{"compound": "RuO₂", "space_group": "Pa3̄, cubic", "measured": "RuO2 (P42/mnm): formation enthalpy = -72 kcal/mol (298 K)", "method": "GGA-PBEsol", "enthalpy of formation [eV atom⁻¹]": -1.1}
{"compound": "BaNCTeCl", "space_group": "P2₁/m, monoclinic", "system": "-2.4% biaxial strain parallel to (100)", "method": "GGA-PBE", "effective mass of electrons [m_e]": 1.59}
{"compound": "BaSi₂", "space_group": "P4₃32, cubic", "measured": "BaSi2 (P-3m1): volume = 25.20 Å³/atom (diffraction)", "method": "GGA-PBE", "cell volume per atom [Å^3/atom]": 26}
{"compound": "Au8O3S", "space_group": "P-42m", "method": "GGA-PBEsol", "cell volume per atom [Å^3/atom]": 19}
{"compound": "FeCu", "space_group": "P6̄m2, hexagonal", "method": "GGA-PBEsol", "cell volume per atom [Å^3/atom]": 11}
{"compound": "NiPSe₃", "space_group": "R3, rhombohedral", "system": "-0.75% biaxial strain parallel to (0001)", "measured": "unstrained NiPSe3 (C2/m): optical gap = 1.2 eV", "method": "TASK", "theoretical bandgap [eV]": 1.3}
{"compound": "ordered Mg₀.₅Zn₀.₅O", "space_group": "R3̄m, rhombohedral", "system": "biaxially strained by -4.5% in the (0001) plane, cell otherwise fixed", "measured": "Mg0.5Zn0.5O (alloy): band gap = 4.5 eV (film, metastable solid solution)", "method": "GW (G₀W₀@PBEsol)", "theoretical bandgap [eV]": 5.3}
{"compound": "InSc₆YN₈", "space_group": "Cmmm, orthorhombic", "system": "+4.5% biaxial strain parallel to (001)", "method": "PET-OMAD-S (machine-learned potential)", "cell volume per atom [Å^3/atom]": 13}
{"compound": "CaCu5-type Cu₅Sr", "method": "PET-OMAD-S (machine-learned potential)", "frequency of the lowest Γ-point optical mode (negative values denote imaginary frequencies) [cm⁻¹]": 74.79}
{"compound": "ReTi₂WS₈", "space_group": "Pmm2, orthorhombic", "method": "rev-vdW-DF2", "enthalpy of formation [eV atom⁻¹]": -1.1}
{"compound": "β-Zr₂N₂S", "system": "uniaxial strain ∥ [11̄00]: -1.5%", "measured": "Zr2N2S (P63/mmc): optical gap = 2.9 eV (film, nanostructure, 99 nm, ellipsometry)", "method": "r²SCAN", "theoretical bandgap [eV]": 0.9}
{"compound": "InBAsSb", "space_group": "R3m, rhombohedral", "method": "GGA-PBE", "enthalpy of formation [eV atom⁻¹]": 0.2}
{"compound": "CuCo₂", "space_group": "I4/mmm, tetragonal", "method": "GGA-PBE", "enthalpy of formation [eV atom⁻¹]": 0.1}
{"compound": "Ga₂InAl₅Sb₂As₆", "space_group": "Pm, monoclinic", "method": "PBE+rVV10L", "cell volume per atom [Å^3/atom]": 26}
{"compound": "GeSiO4", "space_group": "Cmmm", "system": "at 6 GPa", "method": "GW (G₀W₀@PBE)", "theoretical bandgap [eV]": 5.5}
{"compound": "Ca₂Sb", "space_group": "I4/mmm, tetragonal", "measured": "Ca2Sb (I4mm): volume = 30.04 Å³/atom (diffraction)", "method": "GGA-PBE", "cell volume per atom [Å^3/atom]": 32}
{"compound": "GeS2", "space_group": "Pa-3", "measured": "GeS2 (amorphous): optical gap = 3.07 eV (298 K, Tauc gap)", "method": "RPBE+D3", "theoretical bandgap [eV]": 0.0}
{"compound": "LaGdCuO4", "space_group": "I4mm", "system": "+1.5% biaxial strain in the (001) plane", "method": "GGA-PBE", "maximum spin magnetic moment on a single atom [μ_B]": 6.769, "E_strained − E_unstrained [meV per atom]": 6.151, "mean in-plane stress (negative in compression) [GPa]": 4.911}
{"compound": "AgCo", "space_group": "R3̄m, rhombohedral", "system": "pressurized to 12 GPa", "method": "MACE-MPA-0 (machine-learned potential)", "cell volume per atom [Å^3/atom]": 14}
{"compound": "GaInCu₂Pd₂", "space_group": "P6̄m2, hexagonal", "method": "MACE-MPA-0 (machine-learned potential)", "enthalpy of formation [eV atom⁻¹]": -0.3}
{"compound": "SnSi₂Ge₃", "space_group": "P3m1, trigonal", "method": "GGA-PBE", "enthalpy of formation [eV atom⁻¹]": 0.1}
{"compound": "Cd4HgTe5", "space_group": "Imm2", "system": "+1% uniaxial strain along [100]", "measured": "unstrained Cd4HgTe5 (alloy, F-43m): band gap = 1.05 eV (300 K, optical transmission)", "method": "DFT-LDA", "theoretical Eg (direct) [eV]": 0.354}
{"compound": "Sc3In2N5", "space_group": "C2/m", "system": "+0.5% uniaxial strain along [001]", "method": "MACE-MPA-0 (machine-learned potential)", "cell volume per atom [Å^3/atom]": 12}
{"compound": "PdPt₂Co₃", "space_group": "P4/mmm, tetragonal", "system": "uniaxial strain ∥ [110]: +1.6%", "method": "GGA-PBEsol", "electronic density of states near the Fermi level (within about 0.2 eV) [states/eV per atom]": 1.168, "spin polarisation in the vicinity of the Fermi level [%]": -69.11, "maximum spin magnetic moment on a single atom [μ_B]": 1.853, "σ_uniaxial (tensile > 0) [GPa]": 3.402}